DFT results

PBE gives SnHf2SiO8 (I-4m2) a volume of 12.1 Å³/atom.
PBEsol gives a (100)-oriented surface of TiHfGe2Si2 (C2) (6.5 Å film) a work function of 4.20 eV.
PBE predicts that a substitutional Fe impurity at the Mg site in rock-salt MgO (1 in 27) has a substitution energy of 4.20 eV.
PBEsol gives a nanosheet of Sc2SeTeS (remark: doubtful) an ionization energy of 5.62 eV.
PBE gives the (111) surface of L12 Fe3Ni (Pm-3m) (4.1 Å film) a density of states within about 0.2 eV of the Fermi level of 1.178 states/eV per atom, a spin polarisation near the Fermi level of -76.37 % and a largest spin moment on one atom of 2.738 μB.
PBE predicts that a thin film exposing the (0001) face of Cu (about 13 Å thick) has a work function of 4.77 eV.
vdW-DF predicts that a neutral O interstitial in rock-salt NaCl (Fm-3m) (32-atom cell, Cl-rich) (remark: doubtful: it includes the strain energy of another functional's geometry) has a defect formation energy of 1.16 eV.
PW91 gives the (001) surface of rock-salt MgS (Fm-3m) (15.7 Å film) (remark: doubtful: it includes the strain energy of another functional's geometry) a surface energy of 0.39 J/m2.
PET-OMAD-S (machine-learned potential) predicts that a neutral Sc vacancy (site 2 of 3) in Sc3AlN4 (C2/m) (48-atom cell, from the pure elements) has a defect formation energy of 9.03 eV.
vdW-DF-cx predicts that Cu2SiO4 (I41/amd) (remark: doubtful) has an energy of formation of -1.40 eV/atom.
PBE gives Cd2SrAs2 (P-3m1) a calculated gap between filled and empty levels of 0.150 eV.
When bulk Ag (Fm-3m) is measured, the band gap is 0 eV (a metal, no gap). PW91 predicts that a (0001)-oriented surface of 4H hexagonal Ag (7.2 Å film) has a calculated band gap of 0.00 eV.